Simulation summary

Cd2Hg4Se3S3 [P1, No. 1], +1% biaxial strain in the (010) plane by r²SCAN -> lattice constant a 7.476 Å, lattice constant b 7.362 Å, lattice constant c 7.483 Å, density 6.753 g/cm³, mean distance to the nearest neighbour 2.591 Å, shortest distance from Se to its first shell of neighbours 2.652 Å
γ-brass Au9In4, +3% biaxial strain in the (001) plane by BEEF-vdW -> volume 20.8 Å³/atom; vs observed: unstrained Au9In4 (P-43m): volume 18.34 Å³/atom (diffraction)
Zr4IrZn3 [Pmmm, No. 47] by LDA (remark: doubtful: it includes the strain energy of another functional's geometry) -> formation energy -0.45 eV/atom
monoclinic Pt3Si, -3% biaxial strain in the (100) plane by r²SCAN -> density of states within about 0.2 eV of the Fermi level 0.275 states/eV per atom, energy relative to the unstrained cell 24.86 meV/atom, mean in-plane stress, positive in tension -7.903 GPa